DFT results

Q: What does r²SCAN give for BiAu5K4 [Cm] (NM calculation)?
A: The V/N is 29 Å3/atom.

Q: What does r²SCAN give for Ca2BaP2 [I4/mmm]?
A: The V/N is 30 Å3/atom.

Q: What does r2SCAN+U give for ε-TiO?
A: The V/N is 10 Å3/atom.
In experiments on TiO (Fm-3m), the volume is 9.11 Å³/atom (diffraction).

Q: What does r2SCAN+D4 give for C10S4Cl4 [P-1]?
A: The V/N is 17 Å3/atom.

Q: What does r²SCAN give for Mg2NbN3 [C2/m]?
A: The V/N is 10 Å3/atom.

Task: estimate the GGA-PBE result for 2D layered Cs3Sb2I9.
Answer: V/N 50 Å3/atom
As measured, it has a volume of 46.04 Å³/atom (diffraction).

Q: What does r²SCAN give for VBaNa2S4 [P-421c]?
A: The V/N is 24 Å3/atom.

Task: estimate the r2SCAN+U result for Cr2MnO2F4 [P42/mnm].
Answer: V/N 11 Å3/atom